Simulation summary

Li2SiTe4Zn in I-4, tetragonal by DFT (PBEsol) => ρ_calc 4.477 g/cc, average distance from each atom to its closest neighbor 2.590 Å, cell length a 6.337 Å, unit cell dimension c 11.41 Å, average nearest-neighbor distance at the 4-coordinate Li site 2.749 Å
NbTa2Fe3 intermetallic in P4/mmm, tetragonal by PBEsol+SOC => net magnetic moment μ 0.4 μB per atom
HfNbSnS6 in P312 by PBEsol+DMFT => max. long-lived d moment (PM state) 0.133 μB, largest instantaneous d-electron local moment 1.653 μB, ratio of the quasiparticle effective mass to the band mass 1.091
Pb3S2Sn3Te4 in Pm, monoclinic, -0.5% uniaxial strain along [100] by PET-OMat-S (machine-learned potential) => ΔE vs. the undeformed cell 0.069 meV atom⁻¹, uniaxial stress (+ tensile, − compressive) -0.143 GPa
Ta6WSi in Pm-3 by optB88-vdW => V/N 17 Å^3/atom
C6H8N2O2 in P21/c, monoclinic, +2.4% biaxial strain in the (001) plane, other dimensions held by r2SCAN+D3(BJ) (remark: doubtful: the cell may not be fully relaxed) => electron effective mass m* 2.70 m₀
LiCrO2 (lithium chromium oxide) in C2/m, monoclinic, +0.75% biaxial strain in the (001) plane by DFT (PBEsol) => distance from oxygen to the furthest atom in its first coordination sphere 2.130 Å, out-of-plane strain normal to (001) -0.424 %
Sc3TiSn2N2 (scandium titanium tin nitride) in P3m1, trigonal, +0.8% biaxial strain in the (0001) plane by hybrid DFT (HSE06) => calculated energy band gap 0.0 eV
Sn3S3Se2Te in P3m1 by PBEsol+D3(BJ) (remark: doubtful: the average over energy may be far from the value at the Fermi level itself, and can even change the other way) => density of states N(E) averaged over approximately EF ± 0.2 eV 0.154 states/eV per atom
Ca3Re2O7 in I4/mmm by DFT (PBEsol) => V/N 12 Å^3/atom
VAl2Fe intermetallic in I-4m2, tetragonal by DFT (PBEsol) => ρ_calc 5.222 g/cc, average distance from each atom to its closest neighbor 2.579 Å
Mn2Ga2AlIn in Pmm2, Pmm2 order with 0% unlike pairs by DFT (PBEsol) => net magnetic moment μ 0.5 μB per atom
Mg2ZnHgSe4 in Cm, -1% uniaxial strain along [100] by hybrid DFT (HSE06) => cell length a 13.83 Å, b 4.212 Å, unit cell dimension c 7.283 Å, ρ_calc 5.010 g/cc, average distance from each atom to its closest neighbor 2.530 Å, distance from selenium to the closest atom in its first coordination shell 2.463 Å
1T-HfTe2 in P-3m1 by r2SCAN+D3(BJ) => cell length a 3.967 Å, unit cell dimension c 6.758 Å, ρ_calc 7.820 g/cc, average distance from each atom to its closest neighbor 2.878 Å, distance from hafnium to the closest atom in its first coordination shell 2.878 Å, distance from hafnium to the furthest atom in its first coordination sphere 2.878 Å [experiment: a = 3.951, c = 6.658 Å]
Ge2Hf2O10Ti in R3m, rhombohedral by CHGNet 0.3.0 (machine-learned potential) => V/N 10 Å^3/atom
Ga4SeTe5 in Imm2, orthorhombic by DFT (r2SCAN) => density of states N(E) averaged over approximately EF ± 0.2 eV 0.442 states/eV per atom
MgVO3 (magnesium vanadium oxide) in Cmcm, orthorhombic, -3% biaxial strain in the (010) plane by PBEsol+SOC => calculated energy band gap 0.9 eV
γ-GeTe in Pnma, orthorhombic by r2SCAN+rVV10 => median optical transition energy 1.493 eV
Pb4CdS3Se2 in I4/mmm, -1.2% uniaxial strain along [001] by hybrid DFT (HSE06) => cell length a 4.269 Å, unit cell dimension c 29.28 Å, ρ_calc 7.439 g/cc, average distance from each atom to its closest neighbor 2.746 Å, distance from selenium to the closest atom in its first coordination shell 2.673 Å, distance from selenium to the furthest atom in its first coordination sphere 3.245 Å
Hf3PtS4Te4 in P2/m, monoclinic, +2% biaxial strain in the (100) plane by MVS => density of states N(E) averaged over approximately EF ± 0.4 eV 0.218 states/eV per atom
Ti3MoSe8 (titanium molybdenum selenide) in P-3m1, trigonal by r2SCAN+rVV10 => density of states N(E) averaged over approximately EF ± 0.4 eV 0.399 states/eV per atom
Ni3In in Pm-3m, no spin by DFT (r2SCAN) => cell length a 3.698 Å, ρ_calc 9.550 g/cc, average distance from each atom to its closest neighbor 2.615 Å [experiment: Ni3In (Pm-3m): a = 3.75 Å (powder)]
Al3AsIn2Sb4 in Cm, monoclinic, on the lattice of Ga2Al3AsSb4 by DFT (r2SCAN) => average distance from each atom to its closest neighbor 2.560 Å, average nearest-neighbor distance at the 4-coordinate In site 2.716 Å
TaPd intermetallic in P4/nmm, tetragonal, +2% uniaxial strain along [100] by DFT-LDA => density of states N(E) averaged over approximately EF ± 0.2 eV 0.596 states/eV per atom, ⟨vF⟩ 4.229 10⁵ m/s, ΔE vs. the undeformed cell 2.092 meV atom⁻¹, uniaxial stress (+ tensile, − compressive) 1.764 GPa